Compound  Space group  Case  Functional  Remark  Result  lab value
ZrLi8O6  R-3, No. 148  -  rSCAN  doubtful  m_e* 1.90 mₑ  -
BaPbSn2Se6  P4/mmm  -  GGA-PBEsol  doubtful  D(E) averaged from about 0.2 eV below to about 0.2 eV above E_F 0.402 states/eV per atom  -
WNbS4  P-6m2, No. 187  -  rev-vdW-DF2  -  average volume per atom 19 Å3/atom  -
VSc6Te2  P-62m, No. 189  -  SCAN  doubtful: it includes the strain energy of another functional's geometry  formation energy per atom -0.6 eV per atom  -
AgCuGa  I4mm  -  GGA-PBE  -  formation energy per atom 0.0 eV per atom  -
Na2Ge2Se5  Cmcm  -1.6% uniaxial strain along [010]  MACE-MPA-0 (machine-learned potential)  -  average volume per atom 29 Å3/atom  unstrained Na2Ge2Se5 (Cmcm): volume 27.66 Å³/atom (diffraction)
GaNbSr2O6  Fm-3m, No. 225  -  GGA-PBE  -  formation energy per atom -2.7 eV per atom  -
PbAg2Li  Fm-3m, No. 225  -  PET-MAD-S 1.6 (machine-learned potential)  -  wavenumber of the lowest-lying optical phonon at the Brillouin zone centre (negative if imaginary) 68.30 cm⁻¹  -
ordered LiTa0.5Nb0.5O3  R3, No. 146  uniaxial strain ∥ [0001]: +2.4%  LDA  -  average volume per atom 10 Å3/atom  -
Al2PAs  P3m1  -2.4% uniaxial strain along [0001], other dimensions held  HSE06@PBE  -  theoretical smallest valence-to-conduction band gap at the same k-point 2.612 eV  -
ScInO3  P63/mmc, No. 194  -  mBJ  -  theoretical energy band gap 4.1 eV  -
InAlAsBi  Pmm2, No. 25  in the InAlAsSb lattice  rSCAN  -  theoretical energy band gap 0.0 eV  -